Computed values

## tetragonal Ge2CO2 in #119
DFT-LDA results
remark: doubtful: it includes the strain energy of another functional's geometry
E_form: -0.8 eV per atom

## hexagonal diamond (C), at 2 GPa
GGA-PBEsol results
V/N: 6 Å3/atom
experiment: C (P63/mmc) at ambient pressure: volume = 5.56 Å³/atom (diffraction)

## In3GaSe4 in P3m1, -1% uniaxial strain along [1-100]
PBE0@PBE results
calculated smallest direct gap: 1.698 eV

## Ca2ZnO3 in Immm
GGA-PBEsol results
electron band mass: 0.34 m₀